First-principles data

Formula; Space group; Case; measured; Functional; Remark; Result
tetragonal LiCaN; P4_2/mmc, no. 131; -; -; r²SCAN; -; calculated smallest direct gap 1.990 eV
FeSi-type RuSi; P2_13, no. 198; ε = +1% along [110], all other strain components zero; -; PET-MAD-S 1.6 (machine-learned potential); -; "energy relative to the unstrained cell 0.961 meV/atom; uniaxial stress, positive in tension 2.519 GPa"
rhombohedral SrBi2O4; R-3m, no. 166; -; -; vdW-DF3-opt2; -; calculated smallest direct gap 2.705 eV
orthorhombic BaCaCdSb2; Cmc2_1, no. 36; -; -; GGA-PBEsol; -; lowest optical phonon at the zone centre (negative if imaginary) 50.15 cm⁻¹
rutile SnO2; P42/mnm; -; band gap 3.6 eV (tetragonal); HISS; -; calculated band gap 4.39 eV
Zr2RuN3; P-3m1; on the lattice of Zr2NbN3; -; HSE; -; calculated band gap 0.00 eV
Nb3Ge5As; C2; -; -; GGA-PBEsol; -; calculated band gap 0.00 eV
Zn3STeSe; Cc; -; -; GGA-PBEsol; doubtful; static dielectric constant 10.6
orthorhombic Ti4CN3; Pmmm, no. 47; using the Zr4CN3 cell parameters; -; optB88-vdW; -; density of states within about 0.2 eV of the Fermi level 0.581 states/eV per atom
trigonal ZnCd5Se6; P31m, no. 157; -; -; GGA-PBEsol; -; calculated band gap 0.61 eV
monoclinic Ba4Zn2Sb3P; Cm, no. 8; -; -; HSE; -; calculated band gap 0.95 eV
tetragonal Be2AuGaSe4; I-42m, no. 121; -; -; HSE; -; lowest optical phonon at the zone centre (negative if imaginary) 45.84 cm⁻¹
orthorhombic Zn4SSe2Te; Pmm2, no. 25; -; -; r²SCAN; -; formation energy -0.79 eV/atom
tetragonal Co2MnAl; P4/mmm, no. 123; -; -; GAM; doubtful; volume 11.9 Å³/atom
trigonal AcCuSeO6; P312, no. 149; -; -; AM05+U; -; net magnetic moment 0.22 μB/atom
InAl4N3As2; R3m; -; -; GGA-PBEsol; without LO-TO splitting; highest zone-center phonon frequency 700 cm-1
tetragonal Pt2AuAl; P4/mmm, no. 123; -; -; EAM (force field); -; bulk modulus 207 GPa
rhombohedral MnMgC2O6; R-3, no. 148; -; -; PET-OMat-S (machine-learned potential); -; lowest optical phonon at the zone centre (negative if imaginary) 170.2 cm⁻¹
ZnV2O6; C2; -; ZnV2O6 (C2/m): smallest direct gap 2.6 eV (powder, diffuse reflectance); DD-RSH-CAM; doubtful: this method may have relaxed the cell to another structure than the given one; calculated smallest direct gap 5.611 eV
trigonal Na2LiRhH6; P-3m1, no. 164; +0.8% biaxial strain parallel to (0001); -; r²SCAN; -; "energy relative to the unstrained cell 0.277 meV/atom; mean in-plane stress, positive in tension 0.487 GPa"
tetragonal MnFe2Co3; P4/mmm, no. 123; -; -; GGA-PBEsol; -; "density of states within about 0.2 eV of the Fermi level 0.537 states/eV per atom; spin polarisation near the Fermi level 19.16 %; shear modulus (Hill average) 117.5 GPa; Young's modulus (Hill average) 297.6 GPa; elastic constant C11 327.2 GPa; elastic constant C12 158.5 GPa"
orthorhombic Ca3MgO4; Cmmm, no. 65; -; -; r²SCAN; -; volume 12.7 Å³/atom
Ir2CdAl; P4/mmm; -; -; GGA-PBEsol; -; volume 14.8 Å³/atom
ZrPdAl2; Cmcm; -; -; PET-OMat-S (machine-learned potential); -; bulk modulus 124 GPa